{"compound": "HfThCl8", "space_group": "I-4m2", "system": "+0.5% biaxial strain in the (110) plane", "method": "r²SCAN", "V/N [Å³/atom]": 25}
{"compound": "TiCu2F6", "space_group": "P-31m", "method": "GGA-PBEsol", "V/N [Å³/atom]": 12}
{"compound": "SnWS2Se2", "space_group": "R3m", "method": "SCAN+rVV10", "V/N [Å³/atom]": 22}
{"compound": "TaBiO4", "space_group": "I41/a", "method": "r²SCAN", "V/N [Å³/atom]": 13, "observed": "TaBiO4 (Pnna): volume 13.72 Å³/atom (diffraction)"}
{"compound": "C54 TiGe2", "space_group": "Fddd", "system": "+1% biaxial strain in the (001) plane", "method": "MS-PBEl", "V/N [Å³/atom]": 16, "observed": "unstrained TiGe2 (Fddd): volume 15.97 Å³/atom (diffraction)"}
{"compound": "VLiF6", "space_group": "C2/m", "method": "r²SCAN", "V/N [Å³/atom]": 13}
{"compound": "ZnSrSi", "space_group": "P63/mmc", "method": "HSE", "V/N [Å³/atom]": 24}
{"compound": "Pb5S2Te3", "space_group": "C2/m", "method": "r²SCAN", "V/N [Å³/atom]": 31}
{"compound": "Ba4TeSI2", "space_group": "P2/m", "method": "GGA-PBEsol", "V/N [Å³/atom]": 38}
{"compound": "RuPt2", "space_group": "C2/m", "method": "HSE", "V/N [Å³/atom]": 14}
{"compound": "YCuTe2", "space_group": "R3m", "method": "rVV10", "V/N [Å³/atom]": 33}
{"compound": "In2CuAgTe4", "space_group": "I-4", "system": "at 3 GPa", "method": "PET-OMat-S+D3(BJ) (machine-learned potential)", "V/N [Å³/atom]": 30}
{"compound": "BiCa2SbO6", "space_group": "R3", "method": "r²SCAN", "V/N [Å³/atom]": 14}
{"compound": "GaK2H5", "space_group": "P4/mmm", "method": "HISS", "V/N [Å³/atom]": 15}
{"compound": "Cu4NiZr", "space_group": "F-43m", "method": "r²SCAN+rVV10", "V/N [Å³/atom]": 13}
{"compound": "ScMo2Si2", "space_group": "P4/mbm", "method": "GGA-PBEsol", "V/N [Å³/atom]": 15}